Crystal  Space group  Functional  Remark  Result  experiment
Ti$_{4}$Co$_{9}$Be$_{5}$  P-3m1, trigonal  r2SCAN meta-GGA  -  enthalpy of formation -0.31 eV atom⁻¹  -
SrCaFe2O6  Cm  r2SCAN meta-GGA  the magnetic order is undecided  largest atom-resolved magnetic moment 3.34 μ_B; saturation magnetisation μ_0M_s 0.00 T; magnitude of the spin polarisation of the Fermi-level density of states 0.0 %; lowest energy among non-FM spin configurations, referenced to FM -1 meV per magnetic atom  -
Lu$_{2}$UO$_{5}$  Cm, monoclinic  r2SCAN meta-GGA  -  total magnetic moment per atom 0.25 Bohr magnetons per atom  -
vacancy-ordered double perovskite Cs2SnBr6  Fm-3m  r2SCAN meta-GGA  -  enthalpy of formation -1.45 eV atom⁻¹  -
Na$_{3}$FeO$_{2}$  Ibam, orthorhombic  r2SCAN meta-GGA  -  ρ 3.08 g/cm^3; decomposition energy (negative if stable) 119 meV atom⁻¹; E$_{coh}$ per atom 3.47 eV atom⁻¹  -
LiTiF5  P4/n  r2SCAN+rVV10  -  total magnetic moment per atom 0.00 Bohr magnetons per atom  -
cobalt metavanadate  P2$_{1}$/c, monoclinic  r2SCAN meta-GGA  -  total magnetic moment per atom 0.00 Bohr magnetons per atom  CoV2O6 (P-1): saturation moment per atom 0.3222 μB (powder, in a saturating field, 2 K, magnetisation isotherm)
TeO2  P-421c  HSE06 hybrid DFT  -  total magnetic moment per atom 0.00 Bohr magnetons per atom  -
Rb2VF5  P4/mmm  r2SCAN+U  -  largest atom-resolved magnetic moment 1.52 μ_B; saturation magnetisation μ_0M_s 0.00 T; lowest energy among non-FM spin configurations, referenced to FM -13 meV per magnetic atom  -
Fe$_{2}$GeO$_{5}$  I4$_{1}$/amd, tetragonal  r2SCAN+U  -  largest altermagnetic band splitting 0.54 eV; avg. altermagnetic splitting ΔE$_{avg}$ 0.098 eV; energy of the lowest non-altermagnetic order relative to the lowest altermagnetic order 8.2 meV per magnetic atom  -
CsKSnI  I-42m, tetragonal  r2SCAN+rVV10  -  total magnetic moment per atom 0.00 Bohr magnetons per atom  -
Ba2SbH  R-3m  DFT (PBE)  -  total magnetic moment per atom 0.00 Bohr magnetons per atom  -
TmPd2Sb  Fm-3m  DFT (PBE)  -  enthalpy of formation -0.86 eV atom⁻¹  -
BaMn2Bi2  I4/mmm  r2SCAN meta-GGA  -  −ΔE$_{rxn}$ for N$_{2}$ uptake 2.62 eV per molecule; first-step gravimetric N$_{2}$ capacity 1.4 %  -
tetragonal double perovskite strontium zinc tungstate  -  r2SCAN meta-GGA  -  total magnetic moment per atom 0.00 Bohr magnetons per atom  -
La6OsI10  P-1  DFT (PBE)  -  enthalpy of formation -1.34 eV atom⁻¹  -
BaSrScOsO$_{6}$  F-43m, cubic  r2SCAN meta-GGA  -  enthalpy of formation -2.78 eV atom⁻¹  -
TmHfS  Pnma  r2SCAN meta-GGA  -  mean atomic volume 21.7 A^3/atom  -
RaBaFeWO6  P42/mmc  r2SCAN+U  -  largest atom-resolved magnetic moment 3.52 μ_B; saturation magnetisation μ_0M_s 0.00 T; lowest energy among non-FM spin configurations, referenced to FM -1 meV per magnetic atom  -
Ba6Ho3AlO12  R-3  HSE06 hybrid DFT  -  mean atomic volume 16.7 A^3/atom  -
yellow-phase rubidium lead iodide  -  DFT (PBE)  -  theoretical band-gap energy 2.49 eV  -
Mn$_{5}$PtGa$_{3}$  C2/m, monoclinic  r2SCAN meta-GGA  -  enthalpy of formation -0.33 eV atom⁻¹  -
CsAgBr$_{2}$  Cmcm, orthorhombic  r2SCAN meta-GGA  -  bulk modulus 19 GPa  -
NbVO4  I41/a  r2SCAN+rVV10  -  total magnetic moment per atom 0.33 Bohr magnetons per atom  -
BeClF  Pna21  r2SCAN meta-GGA  -  ρ 2.05 g/cm^3; decomposition energy (negative if stable) 26 meV atom⁻¹; E$_{coh}$ per atom 4.54 eV atom⁻¹  -
NaScSe$_{2}$  R-3m, rhombohedral  HSE06 hybrid DFT  -  enthalpy of formation -1.79 eV atom⁻¹  -
Mn$_{6}$P$_{2}$N  C2/m, monoclinic  DFT (PBEsol)  -  largest atom-resolved magnetic moment 1.83 μ_B; saturation magnetisation μ_0M_s 0.00 T; magnitude of the spin polarisation of the Fermi-level density of states 0.0 %; lowest energy among non-FM spin configurations, referenced to FM -24 meV per magnetic atom  -
potassium vanadium trifluoride  Cmc2$_{1}$, orthorhombic  r2SCAN+U  -  theoretical minimum direct energy gap 2.89 eV  -
ZnBe$_{3}$ReN$_{5}$  P2$_{1}$, monoclinic  r2SCAN+rVV10  -  theoretical minimum direct energy gap 1.56 eV  -
β-thallium triborate  -  r2SCAN+rVV10  -  total magnetic moment per atom 0.00 Bohr magnetons per atom  -
CsK$_{3}$Sn$_{4}$  Cmcm, orthorhombic  r2SCAN meta-GGA  -  ρ 2.82 g/cm^3; E$_{coh}$ per atom 2.36 eV atom⁻¹  -
Cd3Ni2F12  R3  r2SCAN+U  the magnetic order is undecided  total magnetic moment per atom 0.12 Bohr magnetons per atom  -